Computed values

- Fe2MnGa in Fm-3m: HSEsol formation energy 0.0 eV per atom
- Ga$_3$Rh in P4$_2$/mnm, tetragonal: HSE06 formation energy -0.6 eV per atom [observed: formation enthalpy = -179 kJ/mol (by direct synthesis calorimetry)]
- beta-GaS in P63/mmc: PBEsol lattice constant a 3.568 Å, lattice constant c 16.029 Å [observed: a = 3.587 Å (GaS type)]
- CrB-type YSi in Cmcm: B3LYP lattice constant a 4.322 Å, lattice constant b 10.631 Å, lattice constant c 3.852 Å [observed: a = 4.25 Å (on the paper's own axes)]
- Ba2GaSe4 in P21/c: optB88-vdW lattice constant a 13.292 Å, lattice constant b 6.470 Å, lattice constant c 20.743 Å, cell angle β 104.60 degrees [observed: a = 13.239, b = 6.431, c = 20.643 Å (single crystal, single-crystal X-ray diffraction, on the paper's own axes)]
- AgAuTe4 in P2/c: OFR2 (remark: the same as without the splitting, since it is a metal in OFR2) highest phonon at Γ with LO-TO splitting 171 cm⁻¹
- monoclinic chromous sulfide: PBEsol formation energy -0.6 eV per atom [observed: formation enthalpy = -155.6 kJ/mol, or -0.8063 eV/atom (monoclinic, 298 K)]
- orthoferrite TmFeO$_3$: PBE0 electronic permittivity 4.89
- magnesium chromite in Cmcm, orthorhombic: PBE+D3 formation energy -2.2 eV per atom [observed: MgCr2O4 (picrochromite, Fd-3m): formation enthalpy = -1783.6 kJ/mol (298.15 K)]
- iron(II) pyroborate in P$\bar{1}$, triclinic: AM05 lattice constant a 3.068 Å, lattice constant b 6.501 Å, lattice constant c 8.842 Å, cell angle α 102.84 degrees, cell angle β 88.64 degrees, cell angle γ 94.08 degrees [observed: a = 3.239, b = 6.168, c = 9.387 Å (single crystal, single-crystal X-ray diffraction, on the paper's own axes)]
- zinc-blende InP in F-43m: r2SCAN+rVV10 longitudinal speed of sound 4.94 km/s, transverse speed of sound 2.67 km/s, Debye temperature 299 K [observed: longitudinal speed of sound = 5.16 km/s, transverse speed of sound = 3.103 km/s (zincblende, 300 K, one of two shear modes), Debye temperature = 321 K (zincblende, 0 K)]
- anhydrous lithium hydroxide in P4/nmm, tetragonal: RPBE (remark: it relaxed far from the starting structure) formation energy -1.5 eV per atom [observed: formation enthalpy = -487.23 kJ/mol (298 K)]